Calculated properties

crystal, space group, case, functional, formation energy [eV/atom], expt.
Ti₅Ge₃, "P6₃/mcm, no. 193", -, r2SCAN-L, -0.68, "formation enthalpy = -558 kJ/mol, or -0.723 eV per atom (give or take 0.052, by the third law with an estimated entropy, at 298 K, by Knudsen effusion mass spectrometry)"
IrHo, "Pm3̄m, no. 221", -, "PET-OMat (a learned potential that was trained on PBE), at its own relaxed structure and not DFT's", -0.86, "formation enthalpy = -161 kJ/mol (298 K, high temperature calorimetry)"
ε-FeSi, -, -, PBE0, -0.12, formation enthalpy = -19 kcal/mol (298 K)
Al₃Pt₂, "P3̄m1, no. 164", -, LDA, -1.02, formation enthalpy = -475 kJ/mol (quoted from the de Boer and Pretorius compilations)
AlB2-type MnB₂, "P6/mmm, no. 191", -, rVV10, -0.24, "formation enthalpy = -94.1 kJ/mol, or -0.325 eV/atom (hexagonal, 298.15 K)"
α-KHF2, I4/mcm, -, B3LYP, -2.40, formation enthalpy = -927.7 kJ/mol (298.15 K)
spherocobaltite (CoCO₃), -, -, r2SCAN, -1.38, formation enthalpy = -725.1 kJ/mol (298 K)
In₂BP₃O₁₂, "P6₃/m, no. 176", -, HSEsol, -2.29, -
rock-salt SmS, Fm-3m, 4f electrons in the valence, revPBE, -2.10, formation enthalpy = -430.9 kJ/mol (298 K)
Cr₂O₃, "R3̄c, no. 167", -, MS2, -2.36, "formation enthalpy = -1128.4 kJ/mol (hexagonal, 298 K)"
skutterudite CoAs₃, "Im3̄, no. 204", -, r2SCANh, -0.25, -
ZnSeO₃, "Pbca, no. 61", -, BLYP, -1.08, "ZnSeO3 (β): formation enthalpy = -652.7 kJ/mol (298 K, approximate, derived from dissolution enthalpy, acid solution calorimetry)"
CeSi, "Pnma, no. 62", -, BLYP, -0.56, -
rock-salt CaS, Fm-3m, on the r2SCAN structure, RPA, -2.46, formation enthalpy = -480 kJ/mol (298 K)
Ag2VI3O11, Pbca, -, PBE, -0.66, -
cubic WAg₂O₄, -, -, revPBE, -1.17, WAg2O4 (phase not stated): formation enthalpy = -221.2 kcal/mol (298 K)